Computed values

FeCo4Sn5 in P4/mmm was studied in r²SCAN, where its reflectance (589 nm) equals 52.63 %.
Within r²SCAN+D3(BJ), SbS2H in R3m is found to have a DOS within ~0.2 eV of E_F of 0.624 states/eV per atom and an average Fermi velocity of 4.368 10⁵ m/s.
Within PBEsol, Ti3Co2Au3 in P-62m (at 8 GPa) is found to have a volume per atom of 14 Å^3/atom.
Within LDA, C5N4 in R3c is found to have a formation energy per atom of 0.7 eV per atom.
GeH3Cl in Cmc21 (-1% biaxial strain in the (001) plane) was studied in Hartree-Fock, where its computed lowest direct band-gap energy E_dir equals 13.53 eV.
MoMg2O5 in Cmcm (at 15 GPa) was studied in PBEsol, where its m_h* (harmonic average over directions) equals 1.509 m_0.
MgSr2O2I2 in C2/m (+2% biaxial strain in the (001) plane) was studied in PBEsol, where its computed band gap E_g equals 3.3 eV.
CsMg3ZnPAs2 in Pmm2 (-1.5% biaxial strain in the (010) plane, other dimensions held) was studied in PBEsol, where its onset energy of strong light absorption (abs. coeff. 10/μm) equals 2.318 eV, its reflectance (589 nm) equals 33.33 %, its index of refraction at 589 nm equals 3.700, its imaginary part of the refractive index at 589 nm equals 0.327, its index of refraction at 193 nm equals 0.982 and its imaginary part of the refractive index at 193 nm equals 1.987.
Be2KF5 in C2 (-1% uniaxial strain along [001]) was studied in HSE06, where its distance from fluorine to the furthest atom in its first coordination sphere equals 1.574 Å and its average transverse strain equals 0.126 %.
ordered In0.8Ga0.2N in I4/m (-1.6% uniaxial strain along [100]) was studied in PBEsol, where its computed band gap E_g equals 0.2 eV. Experiment gives In0.8Ga0.2N (alloy, P63mc) a band gap of 0.98 eV (film, 10 K, photoluminescence).
Within r²SCAN, Cd4HgS3Se2 in Imm2 is found to have a volumetric mass density of 5.575 g/cm^3, a nearest-neighbor distance averaged over all atoms of 2.585 Å, an a of 4.248 Å, a unit-cell parameter b of 4.248 Å, a lattice parameter c of 29.85 Å and a mean Cd-site bond distance (CN = 4) of 2.602 Å.
Within rev-vdW-DF2, CuSn2O3 in Pmmn is found to have a formation energy per atom of -1.1 eV per atom.
Ca2Si3O8 in C2/m (+1% biaxial strain in the (001) plane) was studied in PBEsol, where its onset energy of strong light absorption (abs. coeff. 10/μm) equals 6.151 eV, its reflectance (589 nm) equals 9.151 %, its index of refraction at 589 nm equals 1.867, its imaginary part of the refractive index at 589 nm equals 0.000, its index of refraction at 193 nm equals 2.220 and its imaginary part of the refractive index at 193 nm equals 0.185.
A sheet of BiSbTe3 (+1% uniaxial strain along a shortest lattice vector) was studied in HSEsol, where its computed band gap E_g equals 1.1 eV.
Within PBEsol, AlNa2BO4 in I-4 is found to have a formation energy per atom of -2.4 eV per atom.
Within MGGAC, Pb2KRbP2 in P3m1 is found to have a m_e* of 0.17 m_0.
Rh4La3Si4 in Immm was studied in PBEsol, where its volume per atom equals 19 Å^3/atom.
ordered MnSe0.2Te0.8 in I-4m2 (spins alternating (110) planes) was studied in r²SCAN, where its volume per atom equals 30 Å^3/atom.
Cu2CdSnSe3Te in Amm2 was studied in PET-OMAD-S (machine-learned potential), where its formation energy per atom equals -0.3 eV per atom.
Within PBEsol+SOC, AuCo7 in Fm-3m (on the lattice of Co7Cu) is found to have a magnetic moment per atom of 1.4 μ_B/atom.
AlSn3La12 in P4/mmm was studied in PBEsol, where its compression modulus equals 47 GPa.
GaScY2N4 in C2/m was studied in PET-OMat-S+D3(BJ) (machine-learned potential) (remark: without LO-TO splitting), where its ω_max(Γ) equals 600 1/cm.
GaAuCa in Pnma (+3.6% shear strain between [001] and [100]) was studied in MACE-MPA-0 (machine-learned potential), where its strain energy equals 1.689 meV per atom and its shear stress equals 0.690 GPa.
Al4Cu2Rh in Cmmm (+2% biaxial strain in the (001) plane) was studied in PET-OMat-S (machine-learned potential), where its strain energy equals 8.447 meV per atom and its average in-plane stress (tensile positive) equals 4.486 GPa.
Within PBEsol, Ga2Cu4AgLiS8 in Amm2 (-1% biaxial strain in the (010) plane) is found to have a DOS within ~0.4 eV of E_F of 0.613 states/eV per atom, a strain energy of 1.104 meV per atom and an average in-plane stress (tensile positive) of -0.965 GPa.
Within PET-OMAD-S (machine-learned potential), Al4B3As7 in R3m (remark: without LO-TO splitting) is found to have an ω_max(Γ) of 625 1/cm.
PtNb2 in P4/nmm was studied in LDA, where its DOS within ~0.2 eV of E_F equals 0.847 states/eV per atom.
Within r²SCAN, In2Pd2Au in I4mm is found to have a formation energy per atom of -0.3 eV per atom.
AuCrSc2C in Cmmm (spins parallel) was studied in PBEsol, where its volume per atom equals 15 Å^3/atom.
IrAgNi2Al4 in I4mm was studied in PBEsol, where its second-order elastic constant C33 equals 197.7 GPa, its second-order elastic constant C44 equals 99.30 GPa, its Poisson's ratio ν_H in the Hill approximation equals 0.350, its isotropic aggregate V_P equals 5.395 km s⁻¹, its shear sound speed (polycrystalline) equals 2.593 km s⁻¹ and its Debye characteristic temperature from elastic data equals 366.7 K.
Within MACE-MPA-0 (machine-learned potential), W2Al2O7 in C2/m (remark: doubtful: it relaxed to a cell whose proportions differ from the given one's by over 8%) is found to have a volume per atom of 12 Å^3/atom.
InAu8 in I4/mmm was studied in PET-OMat-S (machine-learned potential) (remark: without LO-TO splitting), where its ω_max(Γ) equals 124 1/cm.